Simulation summary

MN12-SX run on Ba3GeO (Pm-3m) finished: theoretical band gap = 0.00 eV [observed: Ba3GeO (orthorhombic inverse perovskite, Pnma): band gap = 0.58 eV (ceramic, 300 K, diffuse reflectance)]
r²SCAN run on rhombohedral Ba₆Ni₅O₁₅ (R32, No. 155) finished: theoretical band gap = 0.73 eV
optB88-vdW run on tetragonal RhCo₂Pt₂Al₅ (P4/mmm, No. 123) finished: theoretical band gap = 0.00 eV
HISS run on monoclinic C₅H₄N₂O₂ (P2₁/m, No. 11) finished: theoretical band gap = 5.06 eV